| Formula | Symmetry | System | Method | Result | observed |
|---|---|---|---|---|---|
| HgKRbP | P6_3mc, No. 186 | in the RbKNaP lattice | LDA | D(E) averaged from about 0.2 eV below to about 0.2 eV above EF 0.687 states/eV per atom | - |
| Ir2Zr2La | I4/mmm, No. 139 | pressure: 3 GPa | mBEEF | D(E) averaged from about 0.2 eV below to about 0.2 eV above EF 0.661 states/eV per atom | - |
| full-Heusler AlFeCo2 | - | ε_biax = -3% in the (001) plane | GGA-PBEsol | D(E) averaged from about 0.2 eV below to about 0.2 eV above EF 0.375 states/eV per atom; Fermi-surface average of vF 4.608 10⁵ m/s; spin polarization near EF 15.53 %; highest spin moment of any atom 2.700 Bohr magnetons; E(ε) − E(0) 17.03 meV per atom; mean in-plane normal stress in the tension-positive convention -8.036 GPa | CoFe0.5Al0.5 (Pm-3m): ordered moment 2.68 μB (film, 10 nm, for Fe, 300 K, XMCD sum rules) |
| AgRu2 | P-6m2, No. 187 | - | rSCAN | D(E) averaged from about 0.2 eV below to about 0.2 eV above EF 0.644 states/eV per atom; spin polarization near EF -9.53 %; highest spin moment of any atom 1.203 Bohr magnetons | - |